r2SCAN gives Sc$_{3}$Bi in No. 221 an enthalpy of formation of -0.41 eV/atom. PBE predicts that In$_{6}$WO$_{12}$ in No. 148 has a magnetic moment of 0.00 μ_B/atom. Experimentally, FeF3 (P6/mmm) has a Curie-Weiss temperature of -600 K (hexagonal tungsten bronze, approximate value). r²SCAN linear response predicts that iron(III) fluoride (FeF$_{3}$) in No. 191 has a Weiss constant θ from linear-response J$_{ij}$ of -683 K. PBE predicts that CaLa$_{2}$Pt$_{2}$ in No. 127 has a magnetic moment of 0.00 μ_B/atom. PBEsol+DMFT at 600 K with no U on the anions, paramagnetic gives CoIBr in No. 156 (double counting: following, kelvin: 600) an energy gap from paramagnetic DMFT of 2.7 eV, a largest persistent on-site moment along one axis in the paramagnetic DMFT solution of 2.9 Bohr magnetons and a maximum DMFT instantaneous local moment √⟨m_z²⟩ of 2.88 Bohr magnetons. r2SCAN predicts that dicobalt arsenide (Co$_{2}$As) in No. 38 has a maximum local magnetic moment of 1.62 Bohr magnetons, a magnetisation μ$_{0M}$ of 0.00 T, a magnitude of the spin polarization at the Fermi level of 0.0 % and a magnetic energy difference ΔE = E$_{other}$ − E$_{FM}$ (lowest-energy other order) of -16 meV per magnetic atom. Experiment gives AlFe0.5Ni0.5 (alloy, Pm-3m) a formation enthalpy of -89 kJ/mol (high-temperature direct synthesis calorimetry). r2SCAN gives FeNiAl2 in Fm-3m (no spin) an enthalpy of formation of -0.41 eV/atom. r²SCAN+U predicts that Pb$_{2}$Mn$_{7}$O$_{9}$ in No. 38 has a mass density of 5.71 g/cm³ and a decomposition energy ΔE$_{d}$ (compound minus competing phases) of 30 meV atom⁻¹. r²SCAN+rVV10 gives CsMg4Bi3 in P4/mmm a magnetic moment of 0.00 μ_B/atom. Experimentally, Cd2As2O7 (C2/m) has a volume of 13.55 Å³/atom (293 K, diffraction). r²SCANh predicts that thortveitite-type Cd2As2O7 in C2/m has an average volume per atom of 13.7 Å³/atom. r²SCAN+U gives manganese tetrafluoride (MnF$_{4}$) in No. 59 (element: Li) an average Li binding energy at interstitial sites of 5.67 eV/atom, an average Li insertion potential vs. Li metal of 5.67 V, a volumetric swelling on lithium uptake of 9.3 %, a moles of Li atoms taken up per mole of host formula units of 0.5 and an energy above the convex hull of competing phases when fully loaded with lithium of 25 meV atom⁻¹. r2SCAN gives rock-salt thorium monocarbide in No. 225 a magnetic moment of 0.00 μ_B/atom.